DFT results

ZrS2Br2 [C2/m] (biaxial ε_∥ = +2%, (001) plane) was studied in r2SCAN+D3(BJ)-ATM, where its volume per atom equals 27.4 Å^3/atom. Within DFT-PBEsol, wurtzite AlN (+2% axial strain in the [0001] direction) is found to have a volume per atom of 10.6 Å^3/atom. As measured, unstrained AlN (P63mc) has a volume of 10.43 Å³/atom (diffraction). Ga4CdP4Se [R3m] was studied in r2SCAN+SOC, where its volume per atom equals 21.6 Å^3/atom. Hg5Se4Te [R3m] was studied in DFT (LDA), where its volume per atom equals 29.4 Å^3/atom. Pd [Fm-3m] (+1.5% biaxial strain in the (111) plane) was studied in TPSS, where its volume per atom equals 15.1 Å^3/atom. When unstrained Pd (Fm-3m) is measured, the volume is 14.75 Å³/atom (diffraction). rock-salt YN [Fm-3m] (-3% uniaxial strain along [001]) was studied in optB88-vdW, where its volume per atom equals 14.4 Å^3/atom. In experiments on unstrained YN (Fm-3m), the volume is 14.50 Å³/atom (diffraction). Within GFN1-xTB (tight binding), AlGa3BAs5 [Imm2] is found to have a volume per atom of 21.1 Å^3/atom. Within rVV10, TiSe3 [P21/m] is found to have a volume per atom of 22.5 Å^3/atom. Cu2NiW [P4mm] was studied in DFT-HSE06, where its volume per atom equals 12.5 Å^3/atom. MnAlSi [I4/mmm] was studied in PET-OMat-S (machine-learned potential), where its volume per atom equals 13.7 Å^3/atom. Within DFT-PBEsol, Zn5Se4Te [Imm2] is found to have a volume per atom of 23.4 Å^3/atom. Within DFT (LDA), ZnPb4S5 [I4] is found to have a volume per atom of 23.6 Å^3/atom. Within DFT-PBEsol, Hg2LiBSe4 [I-4] (biaxial ε_∥ = -3%, (001) plane) is found to have a volume per atom of 22.0 Å^3/atom. Within DFT-PBEsol, VIn2AsO8 [Amm2] is found to have a volume per atom of 13.4 Å^3/atom. Within HISS+SOC, GaSc4N5 [I4/m] is found to have a volume per atom of 10.9 Å^3/atom. Within MACE-MPA-0 (machine-learned potential), InAlCr8 [P-1] (remark: not the ground state) is found to have a volume per atom of 12.9 Å^3/atom. Within rVV10, GeSb2S2Te2 [R3m] is found to have a volume per atom of 28.4 Å^3/atom. PdYAs [F-43m] was studied in DFT (LDA), where its volume per atom equals 20.2 Å^3/atom. Within DFT (LDA), BaMg3O4 [Cmmm] is found to have a volume per atom of 12.0 Å^3/atom. Zn2Pb3Te5 [I-4m2] was studied in PET-OMat-S (machine-learned potential), where its volume per atom equals 40.0 Å^3/atom. BiGaO4 [Cmmm] was studied in DFT-PBEsol, where its volume per atom equals 11.8 Å^3/atom. Within PET-MAD-S 1.6 (machine-learned potential), Al5In2Sb7 [R3m] is found to have a volume per atom of 31.0 Å^3/atom. Within rev-vdW-DF2, Zn2RuLa3 [P4/mmm] is found to have a volume per atom of 25.4 Å^3/atom. Within DFT-HSE06, CuLaO2 [P63/mmc] is found to have a volume per atom of 18.1 Å^3/atom. In experiments on CuLaO2 (R-3m), the volume is 18.10 Å³/atom (diffraction).